First-principles data

Within spline MEAM (force field), body-centered cubic Mo is found to have an average volume per atom of 15.9 Å³/atom. Measurements on it find a volume of 15.57 Å³/atom (diffraction).